{"compound": "BaMg2O8V2", "space_group": "I4_1/acd", "method": "r2SCAN+U", "V/N [Å3/atom]": 12.5, "lab value": "volume 12.55 Å³/atom (diffraction)"}
{"compound": "Ba2FNbO9P2", "space_group": "P1", "method": "r2SCAN", "V/N [Å3/atom]": 17.1}
{"compound": "Ge3O7", "space_group": "P1", "system": "spin-unpolarized", "method": "r2SCAN", "enthalpy of formation [eV per atom]": -1.43}
{"compound": "Al31P16Sb16Y", "space_group": "C2", "method": "HSEsol", "V/N [Å3/atom]": 24.4}